Crystal	Symmetry	System	Functional	Remark	Highest optical phonon frequency at Γ [cm^-1]	experiment
cubic barium fluoride	Fm-3m, #225	initial structure: fluorite	PET-OMAD-S (machine-learned potential)	without LO-TO splitting	236	highest zone-centre phonon = 240.9 cm⁻¹ (fluorite, single crystal, 300 K, Raman spectroscopy)
orthorhombic Hg4CdSe2Te3	Imm2, #44	-	PET-OMat-S (machine-learned potential)	without LO-TO splitting	155	-
monoclinic CdSnS2	C2/m, #12	-	CHGNet 0.3.0 (machine-learned potential)	without LO-TO splitting	205	-
cubic Gd3ScO	Pm-3m, #221	-	r2SCAN meta-GGA	not the ground state; without LO-TO splitting	264	-